At the DFT (PBEsol) level, MnNiSi$_4$ (P4/mmm) shows an average volume per atom of 13 A^3/atom.
According to B3LYP, Pb$_2$SeTe (Cm) has an E$_{onset}$ (α = 10 μm⁻¹) of 1.972 eV, a reflectivity at 589 nm of 45.53 %, a n at 589 nm of 5.059, an extinction coefficient at 589 nm of 0.662, a n at 193 nm of 0.962 and an extinction coefficient at 193 nm of 2.288.
At the HSE06 hybrid DFT level, UCo$_5$Si$_3$ (P4/mmm) shows a total magnetic moment per atom of 0.8 μ_B/atom.
According to r2SCAN meta-GGA, Pu$_2$InGe (P4/mmm) (remark: not the ground state) has an average volume per atom of 24 A^3/atom.
According to mBEEF, Y$_2$ZrC$_3$ (P$\bar{3}$m1) has a ΔH$_f$ of -0.4 eV/atom.
According to DFT (PBEsol), Cd$_3$Zn$_3$SeTe$_5$ (P2/m) (at 1.5 GPa) has an electronic density of states near the Fermi level (within about 0.4 eV) of 0.371 states/eV per atom.
At the SevenNet-0 (machine-learned potential) level, BeCu$_2$PbTe$_4$ (P1) shows a Voigt–Reuss–Hill shear modulus of 8.56 GPa, an E$_{VRH}$ of 24.07 GPa, a maximum zone-centre phonon frequency ω$_{max}$ of the modelled cell of 396.2 cm^-1, a total energy with respect to the I$\bar{4}$-ordered phase of 3.100 meV/atom, a Poisson's ratio (Voigt–Reuss–Hill average) of 0.406 and a longitudinal wave speed c$_L$ in a polycrystal of 2.972 km s⁻¹.
According to HSE06 hybrid DFT, GaAuTe2 (R-3m) has an electronic density of states near the Fermi level (within about 0.2 eV) of 0.426 states/eV per atom and an average v$_F$ of 9.066 10⁵ m/s.
At the rMS-RPBEl level, CsAsO2 (P3121) shows an average volume per atom of 27 A^3/atom.
At the DFT (PBEsol) level, TaRuAl (Amm2) shows an electronic density of states near the Fermi level (within about 0.4 eV) of 0.828 states/eV per atom.
At the r2SCAN meta-GGA level, BaSrPb$_2$Te$_4$ (P2/m) shows a reciprocal of the direction-averaged inverse hole effective mass of 0.373 m_e, a Voigt–Reuss–Hill shear modulus of 21.10 GPa, an E$_{VRH}$ of 53.27 GPa, a Poisson's ratio (Voigt–Reuss–Hill average) of 0.262 and a longitudinal wave speed c$_L$ in a polycrystal of 3.229 km s⁻¹.
According to TASK, Cs2InBiI6 (R-3) has an electron effective mass m* of 0.23 m_e.
At the r2SCAN+rVV10 level, CdI2-type HfS$_2$ shows an average volume per atom of 22 A^3/atom.
At the r2SCAN meta-GGA level, Sc$_2$Se (P6$_3$mc) shows a calculated density of 4.104 g cm⁻³, a mean nearest-neighbour distance of 2.695 Å, a unit-cell parameter a of 3.638 Å, a c of 11.93 Å and a mean Se-site bond distance (CN = 6) of 2.696 Å.
At the r2SCAN meta-GGA level, Ag$_2$SrCaMg$_2$Si$_2$N$_6$ (C2) shows a calculated energy band gap of 1.7 eV.
At the HSEsol level, MgHgGe$_2$P$_4$ (I$\bar{4}$) shows a calculated energy band gap of 1.7 eV.
According to DFT-LDA, alpha-B (R-3m) (+1.6% biaxial strain in the (11-20) plane) has a calculated lowest direct bandgap of 1.872 eV. Measurements on B (amorphous) find a smallest direct gap of 1.38 eV (film, from spectral dependence of imaginary permittivity, optical constants).
According to DFT (PBEsol), ScCr$_2$AlO$_6$ (R3) (ε_[0001] = +0.8%, uniaxial) has a mean lateral strain ε$_{lat}$ of -0.231 %.
At the HSE06 hybrid DFT level, VTi$_3$S$_4$Te$_4$ (P3m1) (remark: doubtful: it includes the strain energy of another functional's geometry) shows a ΔH$_f$ of -1.1 eV/atom.
According to SevenNet-l3i5 (machine-learned potential), La6FeCoSn2 (I4mm) (remark: doubtful) has an elastic constant C$_{44}$ of 10.95 GPa, a Poisson's ratio (Voigt–Reuss–Hill average) of 0.398, a longitudinal wave speed c$_L$ in a polycrystal of 3.353 km s⁻¹, an aggregate shear-wave velocity V$_S$ of 1.378 km s⁻¹ and an elastic Debye temperature θ$_D$ of 147.6 K.
According to HSE06 hybrid DFT, W$_2$CoPtSi$_2$ (R$\bar{3}$m) has a calculated energy band gap of 0.0 eV.
According to DFT (PBEsol), cubic V$_3$Si (remark: doubtful) has a Voigt–Reuss–Hill shear modulus of 50.64 GPa, an E$_{VRH}$ of 140.4 GPa, a Poisson's ratio (Voigt–Reuss–Hill average) of 0.387, a longitudinal wave speed c$_L$ in a polycrystal of 6.801 km s⁻¹, an aggregate shear-wave velocity V$_S$ of 2.924 km s⁻¹ and an elastic Debye temperature θ$_D$ of 421.8 K. In the lab, V3Si (Pm-3n) shows a Young's modulus of 213 GPa (ultrasonic), a Poisson's ratio of 0.298, a longitudinal speed of sound of 7.12 km/s (by ultrasound), a transverse speed of sound of 3.819 km/s (ultrasonic) and a Debye temperature of 530 K.
At the r2SCAN+rVV10 level, α-PbO (P4/nmm) (+1% uniaxial strain along [110]) shows an average volume per atom of 20 A^3/atom. Measurements on unstrained PbO (P4/nmm) find a volume of 19.68 Å³/atom (77 K, diffraction).
At the r2SCAN meta-GGA level, Hg$_2$Pt$_2$Ga (C2/c) shows a ΔH$_f$ of -0.2 eV/atom.